First-principles data

## tetragonal Au3AsTe4 [I-42m, No. 121], +2.25% (001) biaxial strain
DFT (LDA) results
density of states within about 0.2 eV of the Fermi energy: 0.492 states/eV per atom

## CsRbLi2Zn2O4 [C222]
hybrid DFT (HSE06) results
calculated minimum direct band gap: 4.101 eV

## orthorhombic ZrTiSi2O8 [Immm, No. 71]
GLLB-SC results
calculated minimum direct band gap: 3.385 eV

## tetragonal LaAuO [P4/nmm, No. 129]
mBJ results
calculated minimum direct band gap: 1.005 eV

## tetragonal digallium pentatelluride [I4/m, No. 87]
hybrid DFT (HSE06) results
calculated minimum direct band gap: 1.690 eV
measured: Ga2Te5 (I4/m): smallest direct gap 1.36 eV (film, optical absorption corrected for scattering)

## tetragonal Sc3CoIn2 [P4/mmm, No. 123], -1.2% (110) biaxial strain
PBEsol+SOC results
calculated electronic band gap: 0.0 eV

## hexagonal Pt2Cu [P63/mmc, No. 194]
DFT (r2SCAN) results
ρλ along the c-axis: 7.669 10⁻¹⁶ Ω m²

## monoclinic LaIrCo2 [C2/m, No. 12]
hybrid DFT (HSE06) results
magnetic moment per atom: 1.0 μB per atom

## tetragonal Ca3Ag2Ge [P4/mmm, No. 123]
AM05 results
heat of formation: -0.4 eV/atom

## MgRuCuSi [F-43m]
DFT-PBEsol results
compression modulus: 163 GPa

## brookite titanium dioxide [Pbca, No. 61], +4.5% [100]/[001] shear strain
DFT (r2SCAN) results
strain-induced change in total energy: 7.371 meV per atom
tangential stress: 4.903 GPa

## trigonal YIn2GaN4 [P3m1, No. 156]
MS0 results
orientationally averaged effective hole mass (harmonic average): 0.553 m_e

## trigonal SrMn2Cl6 [P-31m, No. 162]
DFT (r2SCAN) results
remark: doubtful
m_e*: 2.18 m_e

## zircon-type lutetium phosphate, [001] axis strained uniaxially by +3%
hybrid DFT (HSE06) results
calculated electronic band gap: 7.8 eV
measured: unstrained LuPO4 (I41/amd): band gap 8.3 eV

## tetragonal WPd2In [P4/mmm, No. 123]
DFT-PBEsol results
C33: 247.5 GPa
C44: 75.21 GPa
isotropically averaged Drude plasma energy: 5.817 eV
in-plane Drude plasma frequency: 5.842 eV
ħω_p,c: 5.766 eV
orientation-averaged ρλ product: 9.798 10⁻¹⁶ Ω m²

## hexagonal Ca2Cu2AsSb [P-6m2, No. 187], -2.4% (10-10) biaxial strain
DFT (r2SCAN) results
volume per atom: 21 A^3/atom

## tetragonal Mg2GeS4 [I-42m, No. 121]
hybrid DFT (HSE06) results
calculated electronic band gap: 4.1 eV

## monoclinic Cd2Zr3O8 [C2/m, No. 12], [001] axis strained uniaxially by -0.8%
PET-MAD-S 1.6 (machine-learned potential) results
strain-induced change in total energy: 0.531 meV per atom
σ_uniaxial (tensile > 0): -1.383 GPa

## tetragonal Ca4Mg4Sn3Ge [I4mm, No. 107]
hybrid DFT (HSE06) results
G_Hill: 32.47 GPa
Young's modulus (Voigt–Reuss–Hill average): 77.93 GPa
highest Gamma-point phonon wavenumber of the calculated cell: 279.5 1/cm
formation energy referenced to the P4/nmm phases of CaMgSn and CaMgGe: 9.411 meV per atom
Voigt-Reuss-Hill Poisson ratio ν_VRH: 0.200
longitudinal wave velocity of the polycrystalline aggregate: 4.934 km/s

## body-centered cubic selenium hexafluoride
HSE06+D3 results
remark: doubtful: two programs disagree under rev-vdW-DF2
volume per atom: 16 A^3/atom

## trigonal Li2RhO2F [P-3m1, No. 164]
r2SCAN50 results
calculated minimum direct band gap: 7.574 eV

## TaTiHf2Nb2Si4 [P2/m]
DFT-PBEsol results
density of states within about 0.4 eV of the Fermi energy: 0.404 states/eV per atom
G_Hill: 122.9 GPa
Young's modulus (Voigt–Reuss–Hill average): 301.3 GPa
highest Gamma-point phonon wavenumber of the calculated cell: 476.3 1/cm
formation energy referenced to the P4/m phases of TaTiNb4Si4 and TaTiHf4Si4: -7.983 meV per atom
Voigt-Reuss-Hill Poisson ratio ν_VRH: 0.226

## cubic Rb3NbSe4 [I-43m, No. 217]
DFT (r2SCAN) results
remark: doubtful: the cell is unstable against strain in DFT
C11: 36.02 GPa
C12: 4.07 GPa
C44: -4.81 GPa

## Ga5PSb4 [R3m]
DFT (r2SCAN) results
density of states within about 0.2 eV of the Fermi energy: 0.031 states/eV per atom

## hexagonal Hg3SeTe2 [P63mc, No. 186]
hybrid DFT (HSE06) results
calculated electronic band gap: 0.0 eV

## CaAg2SiS4 [I-42m]
DFT-PBEsol results
volume per atom: 22 A^3/atom

## tetragonal V3MoCu4Al4 [I4mm, No. 107]
DFT-PBEsol results
density of states within about 0.4 eV of the Fermi energy: 0.497 states/eV per atom
G_Hill: 77.34 GPa
Young's modulus (Voigt–Reuss–Hill average): 199.1 GPa
highest Gamma-point phonon wavenumber of the calculated cell: 330.6 1/cm
formation energy referenced to the P4/nmm phases of VCuAl and MoCuAl: -4.882 meV per atom
Voigt-Reuss-Hill Poisson ratio ν_VRH: 0.287

## orthorhombic V6Mo3MnCr2 [Cmmm, No. 65], [010] axis strained uniaxially by +1.2%
DFT (r2SCAN) results
density of states within about 0.4 eV of the Fermi energy: 0.761 states/eV per atom
strain-induced change in total energy: 0.646 meV per atom
σ_uniaxial (tensile > 0): 1.512 GPa

## CsSiS3 [P-1], +1.5% uniaxial strain along [100]
optB88-vdW results
strain-induced change in total energy: 1.402 meV per atom
σ_uniaxial (tensile > 0): 1.079 GPa

## cubic MoPdNi4 [F-43m, No. 216]
DFT-PBEsol results
Voigt-Reuss-Hill Poisson ratio ν_VRH: 0.298
longitudinal wave velocity of the polycrystalline aggregate: 6.298 km/s
transverse acoustic velocity v_T in polycrystalline form: 3.377 km/s
elastic Debye temperature θ_D: 494.8 K

## hexagonal YTiB4 [P6/mmm, No. 191], at the lattice parameters of YZrB4
PBEsol+DMFT results
largest local d moment surviving at long times in the paramagnet: 0.035 μB
largest equal-time local magnetic moment of any d shell: 1.531 μB
ratio of the quasiparticle effective mass to the band mass: 1.049

## tetragonal CsRb3Mg4Bi4 [I4mm, No. 107]
DFT (r2SCAN) results
orientationally averaged effective hole mass (harmonic average): 0.444 m_e
highest Gamma-point phonon wavenumber of the calculated cell: 244.1 1/cm
formation energy referenced to the P4/nmm phases of CsMgBi and RbMgBi: 2.525 meV per atom